We ran LDA on a thin film exposing the (0001) face of Bi (about 8 Å thick) and found that its density of states within about 0.2 eV of the Fermi level is 0.121 states/eV per atom.
When SSeW in P-3m1 is calculated with PBE+D3(BJ), the lattice constant a is 3.216 Å, the lattice constant c is 12.47 Å, the density is 8.768 g/cm³, the mean distance to the nearest neighbour is 2.452 Å and the mean spacing of the layers is 6.235 Å.
When a (100) slab of rutile HfO₂ (12.1 Å film) is calculated with PBE, the electron affinity is 3.75 eV. Measurements on HfO2 (phase not stated) find an electron affinity of 2.5 eV.
We ran PBEsol on a (010) slab of P₄Sr₃ in Fdd2 (8.6 Å film) and found that its electron affinity is 2.22 eV.
We ran PBE on Au₂I₂P₃Te in Pm and found that its formation energy is 0.04 eV/atom.
When MgO₁₂Si₄Zn₃ in C2 is calculated with PBEsol, the mean distance from Zn to its 4 nearest neighbours is 1.937 Å and the mean distance from Mg to its 4 nearest neighbours is 1.934 Å.
We ran HSE06@PBE on a (11-20) slab of CdTe₂Zn in R3m (4.5 Å film) and found that its electron affinity is 3.11 eV.
We ran optB88-vdW on Ni₃Sn₄ in C2/m and found that its formation energy is -0.12 eV/atom. Experiment gives it a formation enthalpy of -168 kJ/mol, or -0.2487 eV/atom (solution calorimetry in liquid tin).
We ran PBE on a neutral C interstitial in Ti2HgC2 in P4mm (40-atom cell) and found that its largest shift of a host atom is 0.483 Å.
We ran LDA on Hf₂N₂Zr in R-3m and found that its density of states within about 0.4 eV of the Fermi level is 0.438 states/eV per atom.
When KRb3Ni2O4 in Amm2 is calculated with PBE, the magnetic moment is 0.40 μB/atom.
We ran r²SCAN on a (010) slab of AsNiP in Pca2₁ (5.6 Å film) and found that its electron affinity is 4.67 eV.
We ran r²SCAN on a (010) slab of GePd₂Si in Pmc2₁ (12.3 Å film) and found that its work function is 4.34 eV.
We ran PBE on a neutral K vacancy (10-fold site) in K4ZnP2 in R-3m (28-atom cell, from the pure elements) and found that its formation energy is 1.59 eV.
When Li₄SSe in P4/mmm is calculated with SCAN, the energy of mixing from Li2S and Li2Se in the Fm-3m structure is 6.729 meV/atom.
When a 2D form of SeTeW in P6₃mc (4 layers) is calculated with LDA (remark: doubtful), the work function is 5.25 eV.